DFT results

With PET-OMat-S (machine-learned potential), we obtain for simple cubic Si a c11 of 209.5 GPa, a c12 of 57.61 GPa and a c44 of -2.90 GPa. In experiments on Ni (Fm-3m), the ordered moment is 0.62 μB (for Ni, neutron scattering). Calculations on Ni in Fm3̄m with r2SCAN+rVV10 yield a density of states N(E) averaged over approximately E_F ± 0.2 eV of 1.264 states/eV per atom, an average Fermi velocity of 3.463 10⁵ m/s, a spin polarisation in the vicinity of the Fermi level of -77.43 % and a maximum local spin moment of 0.737 Bohr magnetons.